Q: What does PBEsol+SOC give for Si substituting for Sb (5-fold site) in USb2 (space group P4/nmm) (1 in 16)?
A: The density of states within about 0.4 eV of the Fermi level is 1.661 states/eV per atom, the net spin moment of the cell is 0.411 μB, the largest spin moment on one atom is 1.416 μB and the largest orbital moment on one atom, in size is 2.467 μB.

Q: What does HSE06 give for Ca2 Ga1 Pt2 (space group No. 2)?
A: The density of states within about 0.4 eV of the Fermi level is 0.276 states/eV per atom.

Q: What does BEEF-vdW give for the (110) Ba1 La2 Mg3 surface (space group No. 123) (11.3 Å thick layer) (remark: doubtful: it includes the strain energy of another functional's geometry)?
A: The surface energy is 0.69 J/m².

Q: What does PET-OMat-S (machine-learned potential) give for Mg1 S1 Se2 Te1 Zn3 (space group No. 8)?
A: The bulk modulus is 51 GPa.

Q: What does HSEsol give for Ca2 I6 Mn1 (space group No. 162)?
A: The net magnetic moment is 0.56 μB per atom.

Task: estimate the HSE06 result for Al4 Ni1 Si2 Y2 (space group No. 12).
Answer: density of states within about 0.4 eV of the Fermi level 0.269 states/eV per atom

Task: estimate the HSE06 result for the V_{Ag}⁰ defect (site 1 of 7) in Ag14 Au1 Bi1 (space group No. 38) (32-atom host supercell).
Answer: density of states within about 0.4 eV of the Fermi level 0.260 states/eV per atom

Task: estimate the PBEsol result for the Al_{In} defect in Au1 Ba2 In1 O4 (space group No. 123) (substitution level 1/4).
Answer: substitution energy -3.84 eV

Q: What does r2SCAN give for Bi2 Ge1 Rh3 (space group No. 8)?
A: The lattice constant a is 6.771 Å, the lattice constant b is 11.70 Å and the lattice constant c is 5.757 Å.

Q: What does PBEsol+D3(BJ) give for the (11-20) surface of GaBAs2 (space group P3m1) (11.0 Å film)?
A: The ionization potential is 4.49 eV.

Task: estimate the PBEsol result for the (101) Au3 Mg2 Ti1 surface (space group No. 123) (6.0 Å thick layer).
Answer: net magnetic moment 0.16 μB per atom

Q: What does HSE06 give for the As_{S} defect (4-fold site) in Ba1 Co2 S3 (space group No. 63) (substitution level 1/12) (remark: doubtful: the run may have ended in a false, metastable or unconverged electronic or spin state)?
A: The density of states within about 0.4 eV of the Fermi level is 0.061 states/eV per atom and the spin polarisation near the Fermi level is 38.18 %.

Q: What does HSE06 give for a neutral Ca vacancy in CaIn3 (space group P63/mmc) (24-atom cell, Ca-rich) (remark: doubtful: it includes the strain energy of another functional's geometry)?
A: The formation energy is 1.75 eV.

Task: estimate the r²SCAN+D4 result for Br2 Cu1 Li4 N1 (space group No. 71) (remark: doubtful).
Answer: hole mass (harmonic mean over directions) 1.088 m_e

Q: What does TM give for Co4 Rh4 Ru1 (space group No. 8) (remark: doubtful: it includes the strain energy of another functional's geometry)?
A: The energy of mixing from RuRh8 and RuCo8 in the I4/mmm structure is 66.23 meV/atom.

Q: What does HISS give for the (100) Hg2 S3 Zn1 surface (space group No. 36) (12.1 Å thick layer)?
A: The ionization potential is 6.67 eV.

Task: estimate the PET-MAD-S 1.6 (machine-learned potential) result for Au2 Cu1 La2 Pt3 (space group No. 8).
Answer: volume 20.5 Å³ per atom

When ZnGeP2 (I-42d) is measured, the band gap is 2.2 eV (chalcopyrite, 0 K, direct).
Task: estimate the DSH result for chalcopyrite-type ZnGeP2.
Answer: calculated widest gap near the Fermi level 1.889 eV and calculated gap between filled and empty levels 1.889 eV

In experiments on InAs0.50Sb0.50 (alloy, zinc blende, F-43m), the band gap is 0.11 eV (film, 5 K, magneto-infrared transmission).
Q: What does B1WC give for the O_{i}⁰ defect in As1 In2 Sb1 (space group No. 26) (32-atom host supercell)?
A: The calculated widest gap near the Fermi level is 0.658 eV and the calculated gap between filled and empty levels is 0.658 eV.

Q: What does PBEsol+DMFT give for Co3 Ga2 Ge1 (space group No. 65)?
A: The largest lasting moment of a d shell in the paramagnet is 0.317 μB and the largest instantaneous moment of a d shell is 1.373 μB.

Q: What does BEEF-vdW give for a neutral Hf vacancy (4-fold site) in Hf3ZrS5Te3 (space group Pm) (24-atom cell, from the pure elements) (remark: doubtful: it includes the strain energy of another functional's geometry)?
A: The formation energy is 5.05 eV.

Task: estimate the PBEsol result for the (010) As1 Ge1 P1 Zn1 surface (space group No. 9) (7.8 Å thick layer).
Answer: surface energy 0.77 J/m²

Task: estimate the r2SCAN result for the (11-20) In1 S1 Sc2 surface (space group No. 160) (7.0 Å thick layer).
Answer: surface energy 1.11 J/m²

Q: What does HISS give for the (101) N4 Sc4 Zr1 surface (space group No. 87) (11.4 Å thick layer) (remark: doubtful: it includes the strain energy of another functional's geometry)?
A: The surface energy is 1.95 J/m².